{"compound": "lithium bismuth indium telluride LiBi₈InTe₁₄", "space_group": "P2/m, #10", "method": "GFN1-xTB (tight binding)", "GH [GPa]": 20.25, "Young's modulus (Voigt–Reuss–Hill average) [GPa]": 55.19, "ν_VRH": 0.362}
{"compound": "InBNP", "space_group": "P-6m2", "method": "PBE+D3(BJ)", "remark": "doubtful", "GH [GPa]": 22.55, "Young's modulus (Voigt–Reuss–Hill average) [GPa]": 60.93, "C11 [GPa]": 285.7, "C12 [GPa]": 208.7, "C13 [GPa]": 0.35, "C33 [GPa]": 25.73}
{"compound": "hcp Ti", "method": "EAM (force field)", "GH [GPa]": 37.45, "Young's modulus (Voigt–Reuss–Hill average) [GPa]": 100.5, "ΔE vs. FCC [meV/atom]": -6.49, "observed": "shear modulus = 44 GPa (α (hcp), 293 K), Young's modulus = 120 GPa (polycrystal, 99.4 wt.% purity)"}
{"compound": "cubic perovskite SrTiO₃", "method": "PBEsol", "GH [GPa]": 118.5, "Young's modulus (Voigt–Reuss–Hill average) [GPa]": 293.4, "C11 [GPa]": 351.7, "C12 [GPa]": 103.8, "C44 [GPa]": 115.0, "observed": "shear modulus = 117 GPa (perovskite, isotropic aggregate), Young's modulus = 267 GPa, C11 = 311.6 GPa (cubic perovskite, single crystal, 295 K, resonant ultrasound spectroscopy), C12 = 102 GPa (cubic, single crystal, 298 K), C44 = 120.8 GPa (cubic perovskite, single crystal, 295 K, resonant ultrasound spectroscopy)"}